DFT results

Ge3Si3N8 (space group P-6), -3% biaxial strain in the (0001) plane / PBE+D3 / m_e* 0.45 mₑ
orthorhombic Mn7FeNi8 (space group Fmmm), under uniaxial strain of -1% in the [100] direction / PET-OMat-S (machine-learned potential) (remark: doubtful: it relaxed to a cell whose proportions differ from the given one's by over 8%) / atomic volume 12 Å³/atom
monoclinic MnFe7 (space group P2/m), (001) plane strained biaxially by +2% / GGA-PBE / largest Fe–ligand distance in the first coordination shell 2.500 Å / out-of-plane strain normal to (001) -1.525 %
cuprite (dicopper oxide), +4.5% [001]/[110] shear strain / r²SCAN+D4 / m_e* 0.93 mₑ; vs experiment: unstrained Cu2O (Pn-3m): electron mass 0.99 m_e
rhombohedral HgGeSb2 (space group R3m) / MACE-MPA-0 (machine-learned potential) (remark: without LO-TO splitting) / highest-frequency Γ mode without LO–TO splitting 189 cm⁻¹
orthorhombic GeSiO4 (space group Cmmm) / DFT-LDA / atomic volume 8 Å³/atom
cubic TiSn5N8 (space group F-43m) / PET-OMAD-S (machine-learned potential) / lowest zone-center optical phonon frequency (negative if imaginary) 98.59 cm⁻¹
monoclinic palladium diphosphide (PdP2) (space group C2/c), (001) plane strained biaxially by +1% / GGA-PBE / m_h* (harmonic average over directions) 0.798 mₑ
rhombohedral scandium(III) oxide (Sc2O3) (space group R-3) / GGA-PBE / atomic volume 13 Å³/atom; vs experiment: Sc2O3 (Ia-3): volume 11.96 Å³/atom (diffraction)
hexagonal TaNbN2 (space group P-6m2), +4.5% strain along the [11-20] axis, no transverse cell relaxation / DFT-LDA (remark: doubtful) / strain energy E_s 38.88 meV atom⁻¹
cubic sodium tetrathiophosphate (Na3PS4) (space group I-43m), under uniaxial strain of +3% in the [111] direction / r²SCAN / computed smallest direct gap 2.522 eV; vs experiment: unstrained Na3PS4 (P-421c): band gap 4.05 eV (powder, UV-vis diffuse reflectance)
cubic MgHgIn4S8 (space group F-43m), (110) plane strained biaxially by +1.5% / GLLB-SC / computed electronic band gap 1.8 eV
high-temperature hexagonal cesium trichlorocuprate(II), at a pressure of 1 GPa / GGA-PBE / atomic volume 27 Å³/atom; vs experiment: CsCuCl3 (P6122) at ambient pressure: volume 26.94 Å³/atom (diffraction)
monoclinic Pt2Ni6GeSi3 (space group Pm) / SevenNet-l3i5 (machine-learned potential) (remark: doubtful: it relaxed to a cell whose proportions differ from the given one's by over 8%) / ΔE_f -0.5 eV per atom
Sn2GeSe6, 2D slab, +3% equibiaxial in-plane strain / HSE06@PBE / computed electronic band gap 1.2 eV
tetragonal YGaN2 (space group P4/mmm), constrained to the YInN2 lattice / LDA (VWN) (remark: doubtful) / density of electronic states g(E) within roughly 0.2 eV on either side of the Fermi level 0.186 states/eV per atom
trigonal Na6S5O (space group P3) / MACE-MPA-0 (machine-learned potential) / polycrystalline shear modulus in the Voigt-Reuss-Hill approximation 12.21 GPa / VRH Young's modulus 31.80 GPa / C11 47.99 GPa / C12 23.19 GPa / C13 12.15 GPa / C33 51.41 GPa
Ge2SSe (space group R-3m) / GGA-PBE / atomic volume 21 Å³/atom
hexagonal tungsten disulphide (WS2) (space group P63/mmc) / r²SCAN (remark: doubtful: it includes the strain energy of another functional's geometry) / ΔE_f -0.9 eV per atom; vs experiment: formation enthalpy -259.41 kJ/mol (298 K)
orthorhombic AlB7As8 (space group Fmm2) / MACE-MPA-0+D3(BJ) (machine-learned potential) (remark: without LO-TO splitting) / highest-frequency Γ mode without LO–TO splitting 739 cm⁻¹
L12 Ni3Fe (space group Pm-3m) / GGA-PBEsol / C12 178.0 GPa / C44 145.4 GPa / maximum site-projected spin moment 2.828 μ_B / Poisson's ratio (Hill) 0.293 / longitudinal wave speed c_L in a polycrystal 6.348 km/s / polycrystalline transverse sound velocity 3.434 km/s; vs experiment: C12 148 GPa (298 K), C44 123 GPa (rectangular parallelepiped resonance), ordered moment 2.99 μB (Cu3Au type, for Fe, ordered state)
CsCl-type CaHg (space group Pm-3m) / revPBE / atomic volume 26 Å³/atom
orthorhombic SrPbRu2O6 (space group Pmn21) / HSE / maximum site-projected spin moment 1.172 μ_B
fcc palladium / GFN1-xTB (tight binding) / bulk modulus B_0 149 GPa; vs experiment: bulk modulus 180.8 GPa (298 K, isothermal)
orthorhombic Pt3In3BC (space group Amm2) / TPSS (remark: doubtful) / density of electronic states g(E) within roughly 0.2 eV on either side of the Fermi level 0.337 states/eV per atom
tetragonal Nb2WMo2 (space group I4/mmm), under uniaxial strain of -4.5% in the [100] direction / GGA-PBE / computed electronic band gap 0.0 eV
cubic Laves phase HfV2 / revTPSS / DOS(E_F) 2.493 states/eV per atom
SnWS3Se (space group P3m1), +1% biaxial strain in the (0001) plane / r²SCAN+D3(BJ) / strain energy E_s 2.892 meV atom⁻¹ / avg. in-plane stress (+ = tension) 2.321 GPa
tetragonal Ti2AgAl (space group P4/mmm) / GGA-PBEsol / density of electronic states g(E) within roughly 0.2 eV on either side of the Fermi level 1.114 states/eV per atom / mean magnitude of the group velocity on the Fermi surface 2.722 10⁵ m/s
cubic tricobalt tetraoxide, (111) plane strained biaxially by -1.5% / GGA-PBEsol (remark: not the ground state) / atomic volume 9 Å³/atom; vs experiment: unstrained Co3O4 (Fd-3m): volume 9.43 Å³/atom (301 K, diffraction)
orthorhombic PbBi2ZrO6 (space group Pmm2) / GGA-PBEsol / ΔE_f -1.7 eV per atom
trigonal InAlN2 (space group P3m1) / GGA-PBEsol / D_calc 5.463 g/cm^3 / mean nearest-neighbour distance 1.953 Å / a 3.307 Å / c-axis length 5.449 Å / mean distance d_avg of the 4 nearest atoms from the N site 2.036 Å